According to PBEsol, NaNbO2 (P-6m2, hexagonal) has a formation enthalpy of -2.3 eV per atom.
According to PBEsol, Ag5Pd5Sn2 (Pmm2, orthorhombic) (Pmm2 order with 58% unlike pairs) has a cell volume per atom of 16 Å^3/atom.
According to GAM, oxyvanite (trivanadium pentoxide) (at 5 GPa) has a density of states within about 0.4 eV of the Fermi energy of 0.612 states/eV per atom, a spin polarization around the Fermi energy of 99.70 % and a maximum site-projected spin moment of 1.812 Bohr magnetons. Measurements on V3O5 (P2/c) at ambient pressure find an ordered moment of 1.05 μB (for V, 1.5 K, neutron powder diffraction).
According to PBEsol+DMFT, W2Fe3Sb (P63/mmc, hexagonal) has a max. long-lived d moment (PM state) of 0.920 Bohr magnetons, a largest instantaneous d-shell moment m_inst of 1.932 Bohr magnetons and a quasiparticle mass enhancement 1/Z of 2.060.